Computed values

When C17H10BrNO4 [P21, #4] is calculated with r2SCAN+rVV10, the calculated least direct gap is 2.65 eV.
When AuMgLiS2 [Pccm, #49] is calculated with DFT (r2SCAN), the calculated least direct gap is 2.82 eV and the calculated band gap with spin-orbit coupling is 2.21 eV.
When ordered Mg0.5Hg0.5S [R-3m, #166] is calculated with hybrid DFT (HSE06), the calculated least direct gap is 3.02 eV, the calculated band gap with spin-orbit coupling is 2.46 eV and the calculated least direct gap with spin-orbit coupling is 3.02 eV.
Experiment gives NaTaO3 (orthorhombic, Pnma) a band gap of 4.1 eV (direct). Experiment gives NaTaO3 (perovskite, Pnma) a band gap of 3.96 eV. We ran DFT (r2SCAN) on NaTaO3 [Cmcm] and found that its calculated least direct gap is 2.96 eV and its calculated band gap with spin-orbit coupling is 2.84 eV.
We ran hybrid DFT (HSE06) on Sr2N2Br [C2/c, #15] and found that its calculated least direct gap is 1.16 eV.
When Pa2BiAcO8 [Pmmm, #47] is calculated with hybrid DFT (HSE06), the calculated least direct gap is 3.38 eV, the calculated band gap with spin-orbit coupling is 3.13 eV and the calculated least direct gap with spin-orbit coupling is 3.31 eV.
We ran hybrid DFT (HSE06) on YSi3N5 [P212121, #19] and found that its calculated least direct gap is 5.16 eV and its calculated band gap with spin-orbit coupling is 5.14 eV.
We ran r2SCAN+U on PuFr2Cl6 [P-3m1, #164] and found that its calculated least direct gap is 1.73 eV and its calculated band gap with spin-orbit coupling is 1.81 eV.
We ran hybrid DFT (HSE06) on C13H16O5 [C2, #5] and found that its calculated least direct gap is 5.29 eV and its calculated band gap with spin-orbit coupling is 5.21 eV.
When HgSrF5 [C2/c, #15] is calculated with hybrid DFT (HSE06), the calculated least direct gap is 1.30 eV and the calculated band gap with spin-orbit coupling is 1.31 eV.
We ran hybrid DFT (HSE06) on Sn2BaS3 [C2/c, #15] and found that its calculated least direct gap is 1.56 eV, its calculated band gap with spin-orbit coupling is 1.46 eV and its calculated least direct gap with spin-orbit coupling is 1.54 eV.
We ran DFT (r2SCAN) on V2AgTlO6 [C2/c, #15] and found that its calculated least direct gap is 2.41 eV and its calculated band gap with spin-orbit coupling is 2.35 eV.
When Rh2Hf2SbAs [Pm, #6] is calculated with hybrid DFT (HSE06), the calculated least direct gap is 1.34 eV, the calculated band gap with spin-orbit coupling is 1.33 eV and the calculated least direct gap with spin-orbit coupling is 1.33 eV.
When AgHg3SbO6 [R-3c] is calculated with hybrid DFT (HSE06), the calculated least direct gap is 2.14 eV, the calculated band gap with spin-orbit coupling is 2.14 eV and the calculated least direct gap with spin-orbit coupling is 2.14 eV.
We ran hybrid DFT (HSE06) on InTlK2I4 [P2/m, #10] and found that its calculated least direct gap is 3.28 eV, its calculated band gap with spin-orbit coupling is 3.07 eV and its calculated least direct gap with spin-orbit coupling is 3.07 eV.
When K2PtCl6-type N2H8ReBr6 is calculated with hybrid DFT (HSE06), the calculated least direct gap is 2.73 eV.
We ran hybrid DFT (HSE06) on Hf2TeS6 [C2/m] and found that its calculated least direct gap is 1.96 eV, its calculated band gap with spin-orbit coupling is 1.75 eV and its calculated least direct gap with spin-orbit coupling is 1.96 eV.
We ran hybrid DFT (HSE06) on ULiRbCl5 [C2/c, #15] and found that its calculated least direct gap is 3.12 eV.
When Fr3PaS4 [Cmmm] is calculated with hybrid DFT (HSE06), the calculated least direct gap is 2.72 eV, the calculated band gap with spin-orbit coupling is 2.27 eV and the calculated least direct gap with spin-orbit coupling is 2.47 eV.
When Y3CrSe6 [Pnnm] is calculated with hybrid DFT (HSE06), the calculated least direct gap is 1.01 eV.
We ran hybrid DFT (HSE06) on V2SrBa2O8 [R3m, #160] and found that its calculated least direct gap is 5.50 eV and its calculated band gap with spin-orbit coupling is 5.34 eV.
We ran hybrid DFT (HSE06) on HoI3O9 [P21/c, #14] (remark: 4f levels left out) and found that its calculated least direct gap is 5.11 eV, its calculated band gap with spin-orbit coupling is 5.00 eV and its calculated least direct gap with spin-orbit coupling is 5.01 eV.
As measured, ZnSc2S4 (Fd-3m) has a band gap of 2.07 eV (powder, diffuse reflectance) and a band gap of 2.1 eV (spinel). When ZnSc2S4 [Fd-3m] is calculated with GW (G0W0@r2SCAN), the calculated least direct gap is 2.07 eV, the quasiparticle weight at valence top is 0.77, the quasiparticle weight at conduction bottom is 0.78, the calculated band gap with spin-orbit coupling is 2.04 eV and the calculated least direct gap with spin-orbit coupling is 2.04 eV.
When Sr2B2O5 [Immm, #71] is calculated with hybrid DFT (HSE06), the calculated least direct gap is 4.76 eV and the calculated band gap with spin-orbit coupling is 4.76 eV.